DFT results

Ba2GeSb2 (space group P2_1/c, no. 14) by G0W0 with spin-orbit coupling -> calculated energy band gap 0.78 eV
M-terbium tantalate by HSE (remark: 4f levels left out) -> calculated energy band gap 5.74 eV; vs lab value: band gap 4.0 eV (optical transmittance)
intermetallic Ti3TcZn2 (space group P-3m1, no. 164) by r²SCAN -> B0 153 GPa
Ti2VC3 (space group P-3m1) by r²SCAN -> B0 283 GPa
scandium iridium boride (ScIr3B2) (space group P6/mmm, no. 191), (21-30) slab by r²SCAN -> surface energy 2.33 J m⁻²
barium molybdenum oxide (BaMo6O10) (space group Pnma, no. 62) by r²SCAN+U (remark: the magnetic order is undecided) -> net spin moment 0.12 Bohr magnetons per atom
CuIn24As7Te24 (space group P1) by r²SCAN+rVV10 -> ΔEf -0.35 eV atom⁻¹
Sc2GeTe4 (space group C2/m) by r²SCAN -> ε∞ (r2SCAN) 14.71
(001) intermetallic Re2Al surface (space group I4/mmm, no. 139) by r²SCAN -> surface energy 2.89 J m⁻²
(210) LaAsTe surface (space group Pnma, no. 62) by r²SCAN -> surface energy 0.68 J m⁻²
GaCuSr2O3S (space group P4/nmm, no. 129) by r²SCAN -> atomic volume 14.7 Å3/atom
strontium yttrium aluminum oxide (Sr6Y2Al4O15) (space group C2, no. 5) by HSE -> calculated energy band gap 5.72 eV
Ca3Al2O6 (tricalcium aluminate) (space group R3, no. 146) by HSE -> calculated energy band gap 5.21 eV
scandium zinc nitride (Sc2ZnN) (space group Cmcm, no. 63), O in an interstitial position (O_i) by r²SCAN -> interstitial oxygen binding energy 5.39 eV, volume occupied by a single inserted O atom 2.5 Å3, change in total magnetic moment of the cell on adding one O atom 0.00 μ_B
intermetallic CaNd5In3 (space group P-62m, no. 189) by r²SCAN -> ΔEf -0.51 eV atom⁻¹
(001) δ-Ni3Sb surface, no spin by r²SCAN -> workfunction 4.67 eV
intermetallic CaSc16Al47 (space group I4/mmm, no. 139) by r²SCAN (remark: metallic, and in good metals electrons carry most of the heat) -> Debye sound velocity 5.44 km/s, maximum speed of sound in any direction 7.98 km/s, lowest elastic wave velocity along any direction 4.75 km/s, acoustic impedance Z (polycrystal) 23.9 MRayl, Cahill minimum thermal conductivity κ_min at 300 K 1.18 W/m·K
(11-2) intermetallic Mg3AuGa3 surface (space group C2/m, no. 12) by r²SCAN -> surface energy 0.81 J m⁻²
Ca3Mg4Ga4 (space group Immm) by r²SCAN -> atomic volume 23.5 Å3/atom
TlTbTe2 (space group R-3m) by r²SCAN+rVV10 -> modulus of rigidity 22 GPa, tensile modulus 55 GPa
barium tin sulfide (Ba2Sn3S8) (space group C2/m, no. 12) by HSE -> calculated energy band gap 1.91 eV
Li2Pd5Si (space group Pbam) by r²SCAN -> B0 138 GPa
(112) intermetallic UPtZn surface (space group Pnma, no. 62) by r²SCAN -> surface energy 1.38 J m⁻²
cubic cesium potassium antimonide by r²SCAN -> ε∞ (r2SCAN) 6.10